Calculated properties

crystal; space group; method; volume [Å3/atom]; lab value
Mg2Ir3As; #194; r²SCAN; 15.9; -
Li5BaCu3; #191; r²SCAN; 23.1; -
CsTaTe3; #194; optB86b-vdW; 35.1; -
LaTi2O5F; #62; r²SCAN; 12.4; -
Li3Ge4Br11; #2; r²SCAN; 30.4; -
Ca3ErGa2; #11; r²SCAN; 27.7; -
Pd2FeSn; #225; r²SCAN; 15.8; -
KLi5Sb2; #166; r²SCAN; 21.9; -
TlAgTe; #216; r²SCAN; 29.2; TlAgTe (Pnma): volume = 27.63 Å³/atom (diffraction)
LiAu2; #139; r²SCAN; 16.0; -
LiGa2; #129; r²SCAN; 17.8; -
SrCuScSe3; Cmcm; r²SCAN; 22.7; -